DFT results

Compound & Symmetry & System & Method & Remark & Formation energy from the elements [eV per atom] & measured \\
\hline
tetragonal potassium gadolinium chromium oxide (KGdCr$_{2}$O$_{6}$) & P4/mmm & - & PBE & - & -2.26 & - \\
Mg2HfZrSi2 & P-3m1 & - & PBE & - & -0.23 & - \\
trigonal ordered LiGaS$_{0.25}$Se$_{1.75}$ & P3m1 & - & PBE+D3(BJ) & - & -0.55 & - \\
orthorhombic ordered Zr$_{0.25}$Ti$_{0.75}$O$_{2}$ & C222 & - & WC & doubtful: it includes the strain energy of another functional's geometry & -3.20 & - \\
tetragonal Ta$_{3}$SbS$_{10}$ & P4mm & - & r²SCAN+rVV10 & doubtful: it includes the strain energy of another functional's geometry & -0.37 & - \\
willemite-II Si3N4 & I-43d & - & PBE & doubtful: it includes the strain energy of another functional's geometry & -0.90 & Si3N4 (P63): formation enthalpy -828 kJ/mol (powder, 298.15 K, fluorine combustion calorimetry) \\
orthorhombic hafnium zirconium niobium oxide (Hf$_{2}$ZrNbO$_{8}$) & Amm2 & - & PBE & doubtful: it includes the strain energy of another functional's geometry & -3.19 & - \\
trigonal calcium cadmium antimonide (CaCd$_{2}$Sb$_{2}$) & P$\bar{3}$m1 & - & PBE+D3(BJ) & - & -0.44 & - \\
monoclinic BiSbTe$_{3}$ & C2 & - & r2SCAN & doubtful: it includes the strain energy of another functional's geometry & -0.04 & - \\
hexagonal cadmium iron gallium oxide (Cd$_{4}$FeGaO$_{7}$) & P6$_{3}$/mmc & - & PBE+U & - & -1.50 & - \\
Au3PdSb & P2/m & - & PBEsol & - & -0.03 & - \\
HfSnPtSe6 & P3m1 & - & PBE & doubtful: it includes the strain energy of another functional's geometry & -0.66 & - \\
trigonal Hf$_{2}$NbC$_{2}$N & P3m1 & - & MACE-MPA-0 (machine-learned potential) & - & -1.14 & - \\
Sn2Si4As3P3 & - & sheet & r2SCAN & doubtful: it includes the strain energy of another functional's geometry & -0.04 & - \\
orthorhombic PtWS$_{2}$Se$_{2}$ & Imm2 & - & PBE & - & -0.32 & - \\
cubic WLaSrRbO$_{6}$ & F$\bar{4}$3m & - & PBE & - & -2.58 & - \\